Calculated properties

GGA-PBEsol run on rhombohedral perovskite KNbO3 (remark: doubtful) finished: hole mass (harmonic mean over directions) = 1.665 m_e
HSEsol run on TlCr5S8 (space group C2/m) (remark: not the ground state) finished: computed widest gap near the Fermi level = 1.538 eV, computed gap between filled and empty levels = 1.538 eV, largest spin moment on one atom = 2.981 μB
MEAM (force field) run on Cr8Co (space group I4/mmm) finished: shear modulus (Hill average) = 103.8 GPa, Young's modulus (Hill average) = 262.9 GPa, elastic constant C11 = 294.6 GPa, elastic constant C12 = 128.8 GPa, elastic constant C13 = 124.7 GPa, elastic constant C33 = 346.0 GPa
GGA-PBEsol run on Ta4MoC4 (space group I4/m), (100) surface, 6.9 Å film finished: work function = 3.78 eV
r2SCAN+rVV10 run on (100) Rh3Sn4 surface (space group C2/m), 12.5 Å film (remark: doubtful: it includes the strain energy of another functional's geometry) finished: surface energy = 1.79 J/m2
MEAM (force field) run on (110) MnFe2Ni3 surface (space group Amm2), 4.9 Å film finished: surface energy = 2.10 J/m2
DD-RSH-CAM run on SnS2 (space group Fd-3m), Si_Sn, 12.5% Si finished: computed widest gap near the Fermi level = 2.364 eV, computed gap between filled and empty levels = 2.364 eV; vs measured: undoped SnS2 (P-3m1): band gap 2.34 eV (indirect absorption edge at 5-300 K)
r2SCAN+rVV10 run on Nb3Ni (space group Pm-3n), Co_Ni, 1 in 8 finished: substitution energy = 0.25 eV